Simulation summary

optB88-vdW predicts that Mg3SeSnTe3 (Pmm2) (remark: without LO-TO splitting) has an ω_max(Γ) of 271 cm^-1. SCAN predicts that VNi6In (P4/mmm) (remark: doubtful: it includes the strain energy of another functional's geometry) has a ΔEf of -0.2 eV atom⁻¹. r2SCAN+rVV10 predicts that L12 NiPt3 (Pm-3m) (sheared by +2.25% between the [110] and [001] axes) (remark: doubtful: the cells may be in different spin or electronic states, so their differences needn't come from the stated change) has a total energy per atom referenced to zero strain of 2.721 meV atom⁻¹. PBEsol+D3 predicts that F6NO2P (Cmmm) (remark: doubtful: it relaxed to a cell whose proportions differ from the given one's by over 8%) has a ΔEf of -1.9 eV atom⁻¹. CHGNet 0.3.0 (machine-learned potential) predicts that Br2CoF2K2 (C2/m) has a B0 of 23 GPa. r2SCAN+rVV10 gives CdCl2O2PbSn (Cm) a ΔEf of -1.4 eV atom⁻¹. r2SCAN predicts that CoCuIn2 (Imm2) (remark: doubtful; without LO-TO splitting) has an ω_max(Γ) of 254 cm^-1. r2SCAN gives BiGa2O8Sb (Immm) an average electron effective mass of 0.17 m_0. PET-OMat-S (machine-learned potential) predicts that EuIr2Ti2 (I4/mmm) has a B0 of 125 GPa. r2SCAN predicts that thortveitite-type Lu2O7Si2 has a unit-cell parameter a of 6.758 angstrom, a unit cell dimension b of 8.831 angstrom, a unit-cell edge length c of 4.727 angstrom, a crystallographic density Dx of 6.238 g/cm3, a mean nearest-neighbour distance of 1.731 angstrom and a lattice parameter β (conventional cell) of 102.1 °. Experiment gives it a = 6.762, b = 8.835, c = 4.711 Å (293 K, X-ray diffraction, on the paper's own axes) and a density of 6.23 g/cm³ (thortveitite type, monoclinic). PBEsol gives AlPSi (P3m1) (-4.5% uniaxial deformation along [0001]) a total energy per atom referenced to zero strain of 20.73 meV atom⁻¹ and a uniaxial stress (+ tensile, − compressive) of -7.121 GPa. PET-OMat-S+D3(BJ) (machine-learned potential) gives Ga5InSe6 (Cm) an average volume per atom of 25 A^3/atom. r2SCAN+D3(BJ) predicts that Mo2S3Se (Pm) has a unit-cell parameter a of 5.544 angstrom, a unit cell dimension b of 3.204 angstrom, a unit-cell edge length c of 6.512 angstrom, a crystallographic density Dx of 5.493 g/cm3, a mean nearest-neighbour distance of 2.420 angstrom and a lattice parameter β (conventional cell) of 106.4 °. r2SCAN gives AuBa2Sr (P4/mmm) an e-ph resistivity at 300 K (I ∥ ab) of 37.93 micro-ohm cm, a 300 K lattice-scattering resistivity along c of 36.26 micro-ohm cm, an electron-phonon interaction constant lambda of 0.251 and an electron mean free path at 300 K of 7.705 nm. r2SCAN+D3(BJ) predicts that PtS2Se2Ti (P-3m1) (at a pressure of 3 GPa) has a unit-cell parameter a of 3.515 angstrom, a unit-cell edge length c of 10.62 angstrom, a crystallographic density Dx of 6.797 g/cm3, a mean nearest-neighbour distance of 2.453 angstrom, a shortest bond length from Se to its first coordination sphere of 2.532 angstrom and a maximum distance from Se to its first-shell neighbors of 2.532 angstrom. HSE06 predicts that C2NbSiTi2 (P63mc) (remark: doubtful: it includes the strain energy of another functional's geometry) has a ΔEf of -0.9 eV atom⁻¹. HSE06 gives FeMn2Ni (Pmm2) (at a pressure of 6 GPa) (remark: without LO-TO splitting) an ω_max(Γ) of 344 cm^-1. SevenNet-0 (machine-learned potential) predicts that HgMgSeTe (Cm) has a transverse elastic wave velocity in the polycrystal of 1.486 km/s and an elastic Debye temperature θD of 156.9 K. r2SCAN+D3(BJ) gives CdS3SeZn3 (Pmm2) an average electron effective mass of 0.17 m_0. r2SCAN predicts that BeCdSe2 (I-42d) has an average volume per atom of 22 A^3/atom. LDA predicts that AgGa2NaS4 (I-4) has a ΔEf of -0.8 eV atom⁻¹. r2SCAN+rVV10 gives NbPt3S8 (P-3m1) (in the NbSn3S8 lattice) an average DOS within approximately ±0.4 eV of the Fermi level of 0.305 states/eV per atom. r2SCAN gives NScZr (P-6m2) ((11-20) plane strained biaxially by +0.75%) (remark: without LO-TO splitting) an ω_max(Γ) of 533 cm^-1. r2SCAN predicts that AlMgPt2Sr (I-4m2) (in the CaMgPt2Al lattice) has a mean nearest-neighbour distance of 2.690 angstrom and a mean bond length between the Sr site and its 16 nearest neighbours of 3.371 angstrom. PBEsol predicts that Ag5Ba2S6Y (C2/m) ((010) plane strained biaxially by -0.5%) has a lowest optical-branch frequency at the BZ center (negative for an imaginary mode) of 36.08 cm^-1, a mean electronic dielectric constant ε∞ of 7.780 and an isotropically averaged refractive index n(λ → ∞) of 2.789. vdW-DF gives AgSn2 (Fm-3m) ((111) plane strained biaxially by +1.6%) an average volume per atom of 29 A^3/atom. AM05 gives AlCu (P42/mmc) a theoretical band gap of 0.0 eV. As measured, AlCu (body-centered orthorhombic) has a band gap of 0 eV (metallic, no gap). PET-OMat-S (machine-learned potential) gives AlAsGa3N3 (P3m1) (sheared by +3.6% between the [1-100] and [11-20] axes) a total energy per atom referenced to zero strain of 3.218 meV atom⁻¹ and a stress in shear of 2.074 GPa. DD-PBE0 gives AlNbO4 (Cmmm) (+3% uniaxial strain along [100]) a theoretical band gap of 3.2 eV. WC gives MgTe (F-43m) ((111) plane strained biaxially by -3%) a theoretical band gap of 2.3 eV. Experimentally, unstrained MgTe (F-43m) has a band gap of 3.67 eV (2 K). rVV10 predicts that B2InN2P (P3m1) has a ΔEf of 0.2 eV atom⁻¹. WC gives NaAg2AlF6 (R-3) an average volume per atom of 13 A^3/atom.